Within r2SCAN+rVV10, La3Te4 (I-43d) is found to have a volume of 32.2 A^3/atom. In the lab, La3Te4 (I-43d) shows a volume of 31.79 Å³/atom (diffraction).
oldhamite (calcium sulfide) (r2SCAN-optimized structure) was studied in r2SCAN with independent particles and HSE06's gap, where its clamped-ion dielectric permittivity ε(∞) equals 4.50.
Within B3LYP, β-gallium(II) sulfide (P6_3/mmc) (geometry: r2SCAN-rVV10) (remark: it relaxed far from the starting structure) is found to have a calculated energy band gap of 2.87 eV. Experimentally, it has a band gap of 2.5 eV.
Within BLYP, YbPO4 (I41/amd) is found to have a calculated energy band gap of 0.00 eV.
CuSe3Br (Pmna) was studied in revPBE (remark: it relaxed far from the starting structure), where its cell length a equals 14.613 Å, its unit-cell parameter b equals 5.551 Å and its c-axis length equals 7.563 Å. Measurements on it find a = 14.363, b = 4.488, c = 7.696 Å (diffraction, on the paper's own axes).
Within rVV10, BaMnO3 (P63mc) is found to have a Mn spin moment of 2.18 μ_B. Measurements on BaMnO3 (P63/mmc) find an ordered moment of 1.31 μB (for Mn, 1.7 K, neutron powder diffraction).
Pb3BiV3O12 (Cc) was studied in r²SCAN, where its calculated direct band gap equals 2.98 eV.
Within r2SCAN+D4, NiSO4 (Cmcm) is found to have a Ni spin moment of 1.68 μ_B. As measured, it has an ordered moment of 2.1 μB (CrVO4 type, for Ni, neutron diffraction).